Ba2Mg6Ge3 [P-62m] by DFT-LDA → density of states within about 0.4 eV of the Fermi energy 0.390 states/eV per atom
AgInTe2 [I-42d] by MS0 → computed largest E_g near the Fermi energy 0.315 eV, computed energy gap between occupied and unoccupied states 0.315 eV [measured: band gap 0.95 eV (photoconductivity)]
monoclinic PdTeO3 [P21/m, no. 11], free-standing 2D crystal, 1 layer by HSE06 hybrid DFT → conduction-band effective mass 1.23 m0
orthorhombic lithium superoxide (LiO2) [Pbca, no. 61], (001) slab, 11.0 Å film by HSE06 hybrid DFT → surface energy 0.30 J/m²
body-centered tetragonal niobium(IV) oxide [I41/a, no. 88], neutral O monovacancy (site 4 of 4), 48-atom cell by DFT (PBEsol) → computed energy gap between occupied and unoccupied states 0.179 eV, computed largest E_g near the Fermi energy 0.336 eV [measured: undoped NbO2 (I41/a): band gap 0.88 eV]
intermetallic Ba3AuAg3, (100)-cut slab, about 11 Å thick (on the ordered crystal's own axes) by HSE06 hybrid DFT → computed energy band gap 0.00 eV
tetragonal intermetallic TiRu4Al3 [I4/mmm, no. 139], substitutional Mn impurity at the Ru site, 1 in 16 by r2SCAN meta-GGA → density of states within about 0.4 eV of the Fermi energy 0.590 states/eV per atom, spin polarization near the Fermi level -4.25 %, net spin magnetic moment per cell 4.015 Bohr magnetons, largest on-site spin moment 3.615 Bohr magnetons
monoclinic RhNbO4 (rhodium niobium oxide) [P2/c, no. 13], (001) slab, 7.7 Å film by HSE06 hybrid DFT → computed direct gap E_g,dir 2.075 eV